Ti2Ba3O7 in Fmm2, #42
functional: GGA-PBEsol
a: 5.642 Å
lattice parameter b: 21.11 Å
unit-cell edge length c: 5.649 Å
density: 6.119 g/cm^3
⟨d_NN⟩: 2.132 Å
distance from titanium to the closest atom in its first coordination shell: 1.914 Å

ordered ScGa0.5Al0.5O3 in P-6m2, #187, under biaxial strain of -2% in the (0001) plane
functional: LDA
a: 3.165 Å
unit-cell edge length c: 11.74 Å
density: 4.609 g/cm^3
⟨d_NN⟩: 1.915 Å
distance from aluminum to the closest atom in its first coordination shell: 1.827 Å
maximum first-shell bond length around aluminum: 1.862 Å

KH2PO3S in Cm, +3% biaxial strain in the (100) plane
functional: GGA-PBEsol
a: 6.328 Å
lattice parameter b: 6.442 Å
unit-cell edge length c: 6.085 Å
density: 2.163 g/cm^3
⟨d_NN⟩: 1.507 Å
distance from potassium to the closest atom in its first coordination shell: 2.846 Å
experiment: KH2PO3S (Cm): a = 6.549, b = 6.317, c = 5.894 Å (293 K, X-ray diffraction, on the paper's own axes)

ReMoSTe3 in P3m1, #156
functional: r²SCAN+rVV10
a: 3.501 Å
unit-cell edge length c: 13.47 Å
density: 8.097 g/cm^3
⟨d_NN⟩: 2.610 Å

WSSe in P3m1, -0.75% uniaxial strain along [11-20]
functional: PBE+D3(BJ)
a: 3.213 Å
unit-cell edge length c: 24.95 Å
density: 8.821 g/cm^3
⟨d_NN⟩: 2.459 Å
distance from tungsten to the closest atom in its first coordination shell: 2.408 Å
maximum first-shell bond length around tungsten: 2.534 Å

NiTm2Si3 in P6/mmm, #191
functional: GGA-PBE
a: 7.895 Å
unit-cell edge length c: 3.973 Å

ordered Sn0.0625Ge0.9375 in P3m1, #156
functional: GGA-PBEsol
a: 4.052 Å
unit-cell edge length c: 26.60 Å
density: 5.305 g/cm^3
⟨d_NN⟩: 2.469 Å

ordered W0.25Mo0.75SSe in P3m1, #156, -3% strain applied along the [11-20] axis
functional: PBE+D3(BJ)
a: 3.202 Å
unit-cell edge length c: 24.96 Å
density: 6.990 g/cm^3
⟨d_NN⟩: 2.441 Å
distance from molybdenum to the closest atom in its first coordination shell: 2.388 Å
maximum first-shell bond length around molybdenum: 2.532 Å

AlGa2ScO6 in Cm, #8, under biaxial strain of +4.5% in the (001) plane
functional: LDA
a: 12.76 Å
lattice parameter b: 3.171 Å
unit-cell edge length c: 5.674 Å
density: 4.589 g/cm^3
⟨d_NN⟩: 1.872 Å
distance from aluminum to the closest atom in its first coordination shell: 1.920 Å

Pd2Ag3LiH4 in Amm2, #38, +1% strain applied along the [100] axis
functional: r²SCAN
a: 4.614 Å
lattice parameter b: 4.570 Å
unit-cell edge length c: 10.68 Å
density: 8.075 g/cm^3
⟨d_NN⟩: 1.813 Å
distance from palladium to the closest atom in its first coordination shell: 1.677 Å

Co3Mn4NaO12 in Im-3, #204
functional: PBE+U
a: 7.359 Å

Mg2CdZnSe4 in Pm, -1% uniaxial strain along [100]
functional: GGA-PBE
a: 6.843 Å
lattice parameter b: 4.240 Å
unit-cell edge length c: 7.346 Å
density: 4.225 g/cm^3
⟨d_NN⟩: 2.547 Å
distance from selenium to the closest atom in its first coordination shell: 2.479 Å

YInN2 in R-3m
functional: GGA-PBE
a: 3.443 Å
unit-cell edge length c: 16.18 Å
density: 6.949 g/cm^3
⟨d_NN⟩: 2.402 Å

Ta2NbTiN4 in P3m1, +1% biaxial strain in the (0001) plane
functional: GGA-PBEsol
a: 2.971 Å
unit-cell edge length c: 21.60 Å
density: 11.24 g/cm^3
⟨d_NN⟩: 2.174 Å
distance from titanium to the closest atom in its first coordination shell: 2.144 Å
maximum first-shell bond length around titanium: 2.166 Å

TaAlSn2O6 in P4/mmm, #123
functional: GGA-PBEsol
a: 3.923 Å
unit-cell edge length c: 7.773 Å
density: 7.513 g/cm^3
⟨d_NN⟩: 2.062 Å

monoclinic HfO2, P = 5 GPa
functional: GGA-PBEsol
a: 5.040 Å
lattice parameter b: 5.186 Å
unit-cell edge length c: 5.172 Å
density: 10.47 g/cm^3
⟨d_NN⟩: 2.064 Å
distance from hafnium to the closest atom in its first coordination shell: 2.035 Å
experiment: HfO2 (P21/c): a = 5.116, b = 5.172, c = 5.295 Å (on the paper's own axes); HfO2 (monoclinic, baddeleyite type, P21/c) at ambient pressure: density = 10.108 g/cm³ (298 K, X-ray density)

GeSi2O6 in C2
functional: GGA-PBE
a: 8.806 Å
lattice parameter b: 4.999 Å
unit-cell edge length c: 5.573 Å
density: 3.043 g/cm^3
⟨d_NN⟩: 1.645 Å
lattice angle β of the conventional cell: 90.66 degrees

Ti4Nb4C5 in Cm
functional: GGA-PBEsol
a: 10.56 Å
lattice parameter b: 6.150 Å
unit-cell edge length c: 6.114 Å
density: 6.348 g/cm^3
⟨d_NN⟩: 2.122 Å
lattice angle β of the conventional cell: 124.8 degrees

Pb3Si5 in Amm2, #38
functional: GGA-PBEsol
a: 3.947 Å
lattice parameter b: 8.609 Å
unit-cell edge length c: 12.46 Å
density: 5.979 g/cm^3
⟨d_NN⟩: 2.481 Å

GaAlAsSb in R3m, -3% biaxial strain in the (0001) plane
functional: GGA-PBEsol
a: 4.046 Å
unit-cell edge length c: 20.81 Å
density: 4.954 g/cm^3
⟨d_NN⟩: 2.479 Å
distance from aluminum to the closest atom in its first coordination shell: 2.467 Å
maximum first-shell bond length around aluminum: 2.664 Å

Co2MoB3 in Pmc21, #26
functional: GGA-PBE
a: 2.754 Å
lattice parameter b: 8.671 Å
unit-cell edge length c: 4.707 Å

ordered Ga1.5Al0.5O3 in R3, #146, under biaxial strain of -1.5% in the (0001) plane
functional: GGA-PBE
a: 4.926 Å
unit-cell edge length c: 13.64 Å
density: 5.773 g/cm^3
⟨d_NN⟩: 1.911 Å
distance from gallium to the closest atom in its first coordination shell: 1.929 Å
maximum first-shell bond length around gallium: 2.115 Å

Zn4W3Nb3 in Amm2, #38, under biaxial strain of -3.6% in the (010) plane
functional: GGA-PBE
a: 3.308 Å
lattice parameter b: 9.884 Å
unit-cell edge length c: 9.242 Å
density: 12.00 g/cm^3
⟨d_NN⟩: 2.469 Å
distance from niobium to the closest atom in its first coordination shell: 2.493 Å

TaTiSi2 in P-6m2, #187, +2.4% strain applied along the [001] axis
functional: GGA-PBEsol
a: 2.947 Å
unit-cell edge length c: 8.225 Å
density: 7.781 g/cm^3
⟨d_NN⟩: 2.646 Å
distance from titanium to the closest atom in its first coordination shell: 2.634 Å
maximum first-shell bond length around titanium: 2.947 Å

chalcopyrite CuBS2, under biaxial strain of +0.5% in the (001) plane
functional: GGA-PBEsol
a: 4.963 Å
unit-cell edge length c: 8.974 Å
density: 4.162 g/cm^3
⟨d_NN⟩: 2.016 Å
distance from sulfur to the closest atom in its first coordination shell: 1.940 Å
maximum first-shell bond length around sulfur: 1.940 Å
experiment: unstrained CuBS2 (I-42d): a = 5.044, c = 8.947 Å (powder X-ray diffraction)

ordered ZnS0.2Se0.4Te0.4 in R3m, #160, +2.4% strain applied along the [11-20] axis
functional: GGA-PBE
a: 4.147 Å
unit-cell edge length c: 50.52 Å
density: 5.031 g/cm^3
⟨d_NN⟩: 2.482 Å
distance from tellurium to the closest atom in its first coordination shell: 2.608 Å
maximum first-shell bond length around tellurium: 2.666 Å

Ti2CSi in Pmm2, +1.6% biaxial strain in the (001) plane
functional: GGA-PBEsol
a: 2.842 Å
lattice parameter b: 3.003 Å
unit-cell edge length c: 6.363 Å
density: 4.153 g/cm^3
⟨d_NN⟩: 2.272 Å
distance from titanium to the closest atom in its first coordination shell: 2.110 Å

HfSiSe in P4/nmm, #129
functional: GGA-PBEsol
a: 3.589 Å
unit-cell edge length c: 8.199 Å
density: 8.980 g/cm^3
⟨d_NN⟩: 2.667 Å
distance from selenium to the closest atom in its first coordination shell: 2.732 Å
maximum first-shell bond length around selenium: 3.203 Å
experiment: a = 3.63, c = 8.32 Å, density = 8.65 g/cm³ (tetragonal, X-ray density)

SnFeCu2Se4 in Fmm2, #42
functional: GGA-PBE
a: 8.148 Å
lattice parameter b: 8.156 Å
unit-cell edge length c: 11.35 Å
density: 5.438 g/cm^3
⟨d_NN⟩: 2.449 Å
distance from selenium to the closest atom in its first coordination shell: 2.411 Å
experiment: SnFeCu2Se4 (tetragonal, I-42m): density = 5.59 g/cm³ (calculated from X-ray cell)

VW3S8 in Imm2, #44, +1% strain applied along the [100] axis
functional: PBE+D3(BJ)
a: 3.183 Å
lattice parameter b: 23.82 Å
unit-cell edge length c: 5.451 Å
density: 6.904 g/cm^3
⟨d_NN⟩: 2.380 Å
distance from tungsten to the closest atom in its first coordination shell: 2.380 Å

TlSe-type InTlS2
functional: r²SCAN
a: 7.902 Å
unit-cell edge length c: 6.699 Å
density: 6.087 g/cm^3
⟨d_NN⟩: 2.711 Å

stannite SnMnCu2S4, under biaxial strain of +0.75% in the (001) plane
functional: GGA-PBEsol
a: 5.468 Å
unit-cell edge length c: 10.59 Å
density: 4.498 g/cm^3
⟨d_NN⟩: 2.315 Å
distance from sulfur to the closest atom in its first coordination shell: 2.285 Å
maximum first-shell bond length around sulfur: 2.457 Å
experiment: unstrained SnMnCu2S4 (tetragonal, I-42m): density = 4.38 g/cm³; unstrained SnMnCu2S4 (I-42m): a = 5.517, c = 10.806 Å (single crystal, 300 K, single-crystal neutron diffraction)